Calculations on ordered Hf0.5Ti0.5Ge (R-3m) with PET-OMat-S (machine-learned potential) yield an energy of formation of -0.5 eV per atom.

Calculations on RhNiCu (I4mm) with AM05 yield an energy of formation of 0.1 eV per atom.

Calculations on Fe2RuPd (P4/mmm) with LDA (remark: not the ground state; doubtful: it includes the strain energy of another functional's geometry) yield an energy of formation of 0.1 eV per atom.

Calculations on Zn3P2O8 (C2/c) with PBE yield an energy of formation of -1.9 eV per atom. As measured, Zn3P2O8 (phase not stated) has a formation enthalpy of -2899.5 kJ/mol, or -2.3116 eV/atom (298 K).

Calculations on HfCo2 (Fd-3m) with WC (remark: doubtful: it includes the strain energy of another functional's geometry) yield an energy of formation of -0.4 eV per atom. As measured, HfCo2 (Fd-3m) has a formation enthalpy of -118 kJ/mol (by direct synthesis calorimetry).

With PBE, we obtain for Li2Fe3NbO8 (R-3m) (remark: not the ground state) an energy of formation of -1.7 eV per atom.

With LAK, we obtain for SnReSe2Te2 (Pm) (remark: doubtful: it includes the strain energy of another functional's geometry) an energy of formation of 0.0 eV per atom.

Calculations on Mn2ZrTiO6 (R3) with LDA yield an energy of formation of -2.7 eV per atom.

Calculations on SrCa3Mn4O12 (Pm) with PBE+U yield an energy of formation of -2.5 eV per atom.

With PBEsol, we obtain for LaTaO4 (Pmn21) (remark: doubtful) an energy of formation of -3.1 eV per atom.

With r2SCAN, we obtain for MnSnTa2O8 (C2/m) (spins ferromagnetic) (remark: doubtful: it includes the strain energy of another functional's geometry) an energy of formation of -2.5 eV per atom.

Calculations on PtTiSi (F-43m) with r2SCAN yield an energy of formation of -0.7 eV per atom.

Calculations on Cr2ZrTiN4 (Pmm2) with MACE-MPA-0 (machine-learned potential) yield an energy of formation of -1.1 eV per atom.

With r2SCAN, we obtain for ordered WSe1.5S0.5 (R3m) (remark: doubtful: it includes the strain energy of another functional's geometry) an energy of formation of -0.7 eV per atom.

With PET-OMat-S (machine-learned potential), we obtain for Ni6MoSi6 (P6/mmm) an energy of formation of -0.4 eV per atom.

With MACE-MPA-0 (machine-learned potential), we obtain for cubic BaZrO3 (Pm-3m) (started as R3m) an energy of formation of -3.4 eV per atom. As measured, it has a formation enthalpy of -1779.5 kJ/mol (298 K).

With PBEsol, we obtain for Ni2CuAl (P3m1) (remark: doubtful: it includes the strain energy of another functional's geometry) an energy of formation of -0.3 eV per atom. In experiments on Ni2CuAl (alloy, Pm-3m), the formation enthalpy is -155.6 kJ/mol (high-temperature direct reaction calorimetry).

With MACE-MPA-0 (machine-learned potential), we obtain for Pd3Ni3Mg2N2 (P4mm) (remark: doubtful: it relaxed to a cell whose proportions differ from the given one's by over 8%) an energy of formation of -0.2 eV per atom.

With PET-OMat-S (machine-learned potential), we obtain for PbGeAs2 (R3m) (remark: doubtful: it includes the strain energy of another functional's geometry) an energy of formation of 0.1 eV per atom.

Calculations on a two-dimensional crystal of TaSnSe4 with PET-OMat-S (machine-learned potential) yield an energy of formation of -0.6 eV per atom.

With SevenNet-l3i5 (machine-learned potential), we obtain for elpasolite Rb2NaScF6 an energy of formation of -3.4 eV per atom.

Calculations on Al3PAs2 (P3m1) with PET-OMAD-S (machine-learned potential) yield an energy of formation of -0.5 eV per atom.

Calculations on LaZn2InAs (P4/nmm) with PBE yield an energy of formation of -0.4 eV per atom.

With LDA, we obtain for Ti2P2As3I3 (Cm) an energy of formation of -0.4 eV per atom.

With r2SCAN, we obtain for HfTa3Si4 (Pmmm) an energy of formation of -0.3 eV per atom.

With PBE, we obtain for FePdB (Cm) an energy of formation of -0.1 eV per atom.

With r2SCAN, we obtain for Mg6TeSO12 (R-3) an energy of formation of -2.3 eV per atom.

With PBE, we obtain for Ca2PbZrO6 (Fm-3m) an energy of formation of -2.3 eV per atom.

Calculations on Ni2Ge (P63/mmc) with LDA (remark: doubtful: it includes the strain energy of another functional's geometry) yield an energy of formation of -0.3 eV per atom. As measured, Ni2Ge (Pnma) has a formation enthalpy of -110.1 kJ/mol.

With BLYP, we obtain for SrAl2HfO6 (I-42m) (remark: doubtful: it includes the strain energy of another functional's geometry) an energy of formation of -3.1 eV per atom.

Calculations on YbGeP2 (P3m1) with PBEsol (remark: doubtful: the cell's symmetry or starting geometry may have kept it from a lower structure) yield an energy of formation of -0.1 eV per atom.

With PBEsol, we obtain for Nb2Si (P-3m1) an energy of formation of -0.1 eV per atom.